DFT results

Crystal; Symmetry; measured; Theory; Atomic volume [Å^3/atom]
Ga1 N2 O1 P1; P21; -; DFT (r2SCAN); 12.5
NaRuO2 (sodium ruthenium oxide); C2/m; NaRuO2 (R-3m): volume = 10.84 Å³/atom (diffraction); DFT (r2SCAN); 10.8
cubic perovskite SrGeO3; -; SrGeO3 (C2/c): volume = 15.91 Å³/atom (293 K, diffraction); hybrid DFT (HSE06); 10.9
ZnMo2O4 (zinc molybdenum oxide); Pnma; -; r²SCAN+U; 12.0
Al2 As3 In1 Se1 Zn1; Pmm2; -; hybrid DFT (HSE06); 24.3
HoNiZnSi2 (holmium nickel zinc silicide); P4/nmm; -; DFT (r2SCAN); 15.5
Na1 Sb1 Se2; C2/c; -; DFT (r2SCAN); 27.4
monoclinic FePO4; P21/c; volume = 13.69 Å³/atom (295 K, diffraction); r²SCAN+U; 13.9